DFT results

formula, space group, case, functional, remark, result, experiment
cubic barium zirconate, -, under +1.5% shear between [110] and [001], HSE06, -, calculated smallest direct gap 4.836 eV, "unstrained BaZrO3 (cubic perovskite, Pm-3m): smallest direct gap 4.89 eV (UV-visible transmittance)"
CsKAg2Te2 (cesium potassium silver telluride), "P-3m1, #164", -, HSE06, -, calculated smallest direct gap 1.498 eV, -
Zn2PCl2, "C2/m, #12", lattice fixed to that of Hg2PCl2, DD-RSH-CAM+SOC, -, calculated smallest direct gap 3.768 eV, -
B2PAs, P-4m2, +3% shear strain between [100] and [001], HSE06, -, calculated smallest direct gap 1.962 eV, -
Pb3SSeTe, "P3m1, #156", -, HSE06, -, calculated smallest direct gap 0.859 eV, -
CsBe4P3 (cesium beryllium phosphide), "P4/mmm, #123", -, PBEsol, -, calculated smallest direct gap 0.759 eV, -
scandium oxybromide, "Imma, #74", -, HSE06+D3(BJ), -, calculated smallest direct gap 5.116 eV, -
ferruccite (sodium tetrafluoroborate), -, under an applied pressure of 1.5 GPa, PBE0, -, calculated smallest direct gap 11.57 eV, -
Zn4MgSSe4, "R3m, #160", -, HSE06, -, calculated smallest direct gap 2.518 eV, -
MgGa4O7 (magnesium gallium oxide), "C2/c, #15", under an applied pressure of 6 GPa, TASK, -, calculated smallest direct gap 4.829 eV, -
ordered Ge0.125Si0.875, "I-42m, #121", +1% (001) biaxial strain, HSE03, -, calculated smallest direct gap 0.954 eV, -
Zn4S2SeTe, Pm, +1.6% uniaxial strain along [100], PBEsol, -, calculated smallest direct gap 0.818 eV, -
ordered GaTe0.5Se0.5, "P-6m2, #187", under uniaxial strain of +2.4% in the [11-20] direction, DD-r²SCANH+SOC, -, calculated smallest direct gap 0.909 eV, "GaTe0.5Se0.5 (alloy, monoclinic, C2/m): band gap 1.8 eV (nanostructure, photoluminescence)"
ordered In0.25Al0.75N, "Amm2, #38", "-2.4% [100] uniaxial strain, lateral dimensions fixed", HSE06, -, calculated smallest direct gap 3.160 eV, -
Ti2HfGeO8, "Imm2, #44", -, TASK, -, calculated smallest direct gap 2.589 eV, -
Mg2HgZn3Te6 (magnesium mercury zinc telluride), "P3m1, #156", lattice fixed to that of Cd2HgZn3Te6, r2SCAN, -, calculated smallest direct gap 0.974 eV, -
SnAgNaMgS4, "I-4, #82", -, HSE06, -, calculated smallest direct gap 2.585 eV, -
silver aluminum selenide, "P-4m2, #115", +0.75% (001) biaxial strain, HSE06, -, calculated smallest direct gap 1.803 eV, unstrained AgAlSe2 (I-42d): band gap 2.55 eV
Au2K2RbCsSb2, "Pm, #6", -0.5% (001) biaxial strain, HSE06, -, calculated smallest direct gap 1.616 eV, -
AgAlO2, P63/mmc, +3.38% shear strain between [11-20] and [0001], DSH, -, calculated smallest direct gap 4.614 eV, -
AlSiSe, "R-3m, #166", -, HSEsol, -, calculated smallest direct gap 2.210 eV, -
ZnAg2SiS2Te2, "Fmm2, #42", -, HSE06, -, calculated smallest direct gap 0.970 eV, -
ZnAl2SnO6 (zinc aluminum tin oxide), "R3, #146", -, QSGW, -, calculated smallest direct gap 6.158 eV, -
HfZrS4, P2/m, -3% uniaxial strain along [010], HSE06+D3, -, "calculated smallest direct gap 1.534 eV; energy relative to the unstrained cell 9.678 meV/atom; uniaxial stress, positive in tension -4.396 GPa", -
ε-InSe, P-6m2, +3.38% shear strain between [1-100] and [0001], r2SCAN, -, calculated smallest direct gap 0.859 eV, "unstrained InSe (P-6m2): band gap 1.31 eV (4 K, near-band-edge photoluminescence peak)"
ZnPb3Se2Te2, "R-3m, #166", lattice fixed to that of Pb3CdSe2Te2, HSE06, -, calculated smallest direct gap 0.884 eV, -
Sc2GaAl2N5 (scandium gallium aluminum nitride), "I-4m2, #119", lattice fixed to that of In2GaAl2N5, HISS, -, calculated smallest direct gap 4.332 eV, -
MgZn2Te3 (magnesium zinc telluride), "P-4m2, #115", -, HSE06, -, calculated smallest direct gap 2.453 eV, -
lutetium oxysulfide, "P-3m1, #164", -, DD-RSH-CAM, -, calculated smallest direct gap 4.938 eV, "optical gap 4.48 eV (at an unstated temperature, by diffuse reflectance, on a powder)"
AlSb2O4Br, "P4/mmm, #123", -, HSE06, -, calculated smallest direct gap 2.582 eV; median energy of the optical transitions 7.055 eV, -
Rb5NaO2Te, P4/mmm, -, HISS, -, calculated smallest direct gap 2.167 eV; hole mass (harmonic mean over directions) 2.171 m_e; shear modulus (Hill average) 7.40 GPa; Young's modulus (Hill average) 19.73 GPa; elastic constant C11 34.51 GPa; elastic constant C12 8.99 GPa, -
ZrMoSn2S8 (zirconium molybdenum tin sulfide), "C2/m, #12", -, HSE12s+SOC, doubtful, calculated smallest direct gap 0.536 eV, -